DFT results

Within PBEsol, Sc2NiAl3 (R-3m) is found to have a cell volume per atom of 16 Å³ per atom.
O (#92) was studied in LDA, where its cell volume per atom equals 15 Å³ per atom.
Within PBEsol, Cd₆MgS₇ (#160) (+1.5% biaxial strain in the (0001) plane) is found to have a calculated electronic band gap of 1.2 eV.
NiAs-type BaO (P63/mmc) (on the lattice of RaO) was studied in HSE06, where its strong optical absorption onset E_onset at 10 μm⁻¹ equals 4.784 eV, its reflectivity at 589 nm equals 11.15 %, its refractive index at 589 nm equals 2.003, its absorption index k at 589 nm equals 0.000, its refractive index at 193 nm equals 2.119 and its absorption index k at 193 nm equals 0.596. When unstrained BaO (Fm-3m) is measured, the refractive index is 1.883 (long-wavelength limit, n infinity).
Within HSE06, Sn2H2Cl4 (P21/c) (at 2 GPa) is found to have a calculated electronic band gap of 4.2 eV.
KAuS2O8 (P-1) was studied in HSE06, where its calculated electronic band gap equals 3.5 eV.
Y₃Te₂S₂ (#12) was studied in PET-MAD-S 1.6 (machine-learned potential), where its arithmetic mean of the Voigt and Reuss shear moduli equals 21.27 GPa, its Young's modulus (Voigt–Reuss–Hill average) equals 55.10 GPa, its ν_VRH equals 0.295, its aggregate compressional wave velocity V_P equals 3.986 km s⁻¹, its polycrystalline transverse sound velocity equals 2.148 km s⁻¹ and its Debye temperature Θ_D from the average sound velocity equals 229.3 K.
Within PET-OMat-S (machine-learned potential), ordered AuInS₁.₅Te₀.₅ (#5) is found to have a lowest zone-center optical phonon frequency (negative if imaginary) of 37.15 cm⁻¹.
CuMgSTe (#123) (at 1.5 GPa) was studied in HSE06, where its D(E) averaged from about 0.2 eV below to about 0.2 eV above E_F equals 0.290 states/eV per atom and its average band velocity magnitude at E_F equals 6.421 10⁵ m/s.
BiYLa₂O₄Te₂ (#38) (-3% uniaxial strain along [010]) was studied in r²SCAN, where its lattice constant a equals 5.770 Å, its b-axis length equals 5.555 Å, its lattice parameter c equals 12.97 Å, its ρ_calc equals 7.149 g cm⁻³, its avg. NN distance r_NN equals 2.523 Å and its minimum first-shell coordination distance d_min of O equals 2.256 Å.
HfRuGa2 (Cmcm) was studied in PBEsol, where its D(E) averaged from about 0.2 eV below to about 0.2 eV above E_F equals 0.697 states/eV per atom.
Ba3ZnSe4 (R-3c) (-0.8% uniaxial strain along [0001]) was studied in B1WC, where its calculated minimum direct band gap equals 2.841 eV and its median optical transition energy equals 6.597 eV.
MoVPtS₆ (#8) (at 4 GPa) was studied in r2SCAN+rVV10, where its lattice constant a equals 11.89 Å, its b-axis length equals 3.283 Å, its lattice parameter c equals 7.841 Å, its ρ_calc equals 5.931 g cm⁻³, its avg. NN distance r_NN equals 2.344 Å and its minimum first-shell coordination distance d_min of S equals 2.301 Å.
Within WC, CsCl-type CoSi (Pm-3m) (spins alternating (001) planes) (remark: doubtful: it includes the strain energy of another functional's geometry) is found to have an energy difference ΔE relative to the calculation started from ferromagnetic (FM) order of 2.15 meV per Co atom.
Within optPBE-vdW, Zn₈Pt (#139) is found to have a cell volume per atom of 15 Å³ per atom.
Within GFN1-xTB (tight binding), bcc Sn (Im-3m) (at 1.5 GPa) is found to have a cell volume per atom of 20 Å³ per atom. Measurements on Sn (I41/amd) at ambient pressure find a volume of 27.06 Å³/atom (298 K, diffraction).
Within HSE06+D3, Pt₂ZrS₃Se₃ (#156) is found to have a cell volume per atom of 21 Å³ per atom.
Within PBEsol, CdHgS2 (R3m) (-0.75% biaxial strain in the (10-10) plane) is found to have a cell volume per atom of 25 Å³ per atom.
LiGeBiTe₃ (#156) was studied in MS2, where its E_f equals -0.4 eV atom⁻¹.
InAl4AsPSb3 (Cm) was studied in HSE06, where its calculated minimum direct band gap equals 1.492 eV.
ordered PbMg₃Se₂Te₁.₅S₀.₅ (#42) (-2% biaxial strain in the (001) plane) was studied in PBEsol+D3(BJ), where its electron band mass equals 0.38 mₑ.
C6H12AgN2O8 (P-1) (at 8 GPa) was studied in r2SCAN+D3(BJ), where its largest H–ligand distance in the first coordination shell equals 1.086 Å and its (V − V_0)/V_0 equals -19.58 %.
Ga₄In₂TeS₃Se₂ (#8) (+1.5% shear strain between [010] and [001]) was studied in r2SCAN+D3(BJ), where its m_h* (harmonic average over directions) equals 0.830 mₑ, its energy relative to the unstrained structure equals 0.172 meV/atom and its shear component of the stress tensor equals 0.146 GPa.
Within r2SCAN+D3(BJ), CuNi₂Te₆ (#12) (remark: doubtful) is found to have a lattice parameter c of 8.575 Å.
Within LDA, MnHf₄ (#72) (+1% biaxial strain in the (001) plane) (remark: doubtful: the smearing may have much effect on the result) is found to have a D(E) averaged from about 0.2 eV below to about 0.2 eV above E_F of 1.352 states/eV per atom and a highest spin magnetic moment among all atomic sites of 0.001 Bohr magnetons.
Al₂GaSb₃ (#156) was studied in rSCAN (remark: doubtful: the cell isn't fully relaxed), where its E_f equals -0.2 eV atom⁻¹.
RuPdGe2Si2 (R-3m) was studied in r²SCAN, where its ρ_calc equals 6.911 g cm⁻³, its avg. NN distance r_NN equals 2.502 Å, its lattice constant a equals 4.098 Å, its lattice parameter c equals 20.26 Å and its mean distance between the palladium site and the 8 closest atoms equals 2.531 Å.
Al₃In₃Sb₂As₄ (#156) was studied in MACE-MPA-0 (machine-learned potential), where its E_f equals -0.2 eV atom⁻¹.
Pb2SrCaS4 (P2/m) was studied in GLLB-SC, where its calculated minimum direct band gap equals 3.153 eV.
1T-NbS₂ was studied in r2SCAN+rVV10, where its D(E) averaged from about 0.2 eV below to about 0.2 eV above E_F equals 0.603 states/eV per atom and its average band velocity magnitude at E_F equals 4.508 10⁵ m/s.
Within LDA, Nb2Ir2GaBi (I-42d) (on the lattice of Nb2Co2GaBi) is found to have a calculated minimum direct band gap of 0.315 eV.
Within HSEsol, SnCa₂O₄ (#55) is found to have a calculated electronic band gap of 4.4 eV. Experiment gives it a band gap of 5.05 eV.